Simulation summary

Compound	Space group	System	Theory	Remark	Result	experimental value
orthorhombic palladium disulfide	-	with r2SCAN cell and atomic positions	r2SCANh	-	theoretical band gap 0.99 eV	band gap = 0.7 eV
skutterudite iridium triarsenide	-	-	r2SCAN+D4	-	formation energy -0.51 eV/atom	-
CsCuZrS3 (cesium copper zirconium sulfide)	Cmcm	-	PBE0	-	lattice constant a 3.791 Å; lattice constant b 15.536 Å; lattice constant c 9.841 Å	a = 3.781 Å (single crystal, 293 K, single-crystal X-ray diffraction, on the paper's own axes)
iseite (Mn2Mo3O8)	-	-	revPBE+D3	D3 may have made this false	magnetic moment 0.00 μB/atom	-
Yb2Ti2O7	Fd-3m	-	B3LYP	-	volume 11.7 Å³/atom	volume = 11.68 Å³/atom (diffraction)
smithsonite (ZnCO3)	R-3c	-	PBE+D3	-	elastic constant C33 150 GPa; elastic constant C44 40.6 GPa; elastic constant C66 65.7 GPa	-
Na2ZnSn2S6 (sodium zinc tin sulfide)	Fdd2	-	MS2	-	volume 25.7 Å³/atom	volume = 25.28 Å³/atom (293 K, diffraction)
spinel silver tungstate	-	-	revPBE	-	lattice constant a 9.631 Å	a = 9.35 Å (powder)
Heusler Ni2TiGa	-	-	PBEsol	-	spin moment of Ni 0.00 μB; spin moment of Ti 0.00 μB	-
wolframite-type manganese tungstate	-	-	vdW-DF3-opt2	-	isotropic shear modulus 59.8 GPa; isotropic Young's modulus 156 GPa; isotropic Poisson's ratio 0.305; elastic constant C11 190 GPa; elastic constant C12 89.6 GPa; elastic constant C13 103 GPa	-
Cs2ZnSn3Se8	P212121	-	r2SCAN+D4	-	theoretical band gap 1.60 eV	band gap = 2.12 eV (orthorhombic)
cubic CaZrO3	Pm-3m	-	vdW-DF-cx	-	formation energy -3.26 eV/atom	CaZrO3 (perovskite, Pnma): formation enthalpy = -1766.9 kJ/mol (298.15 K)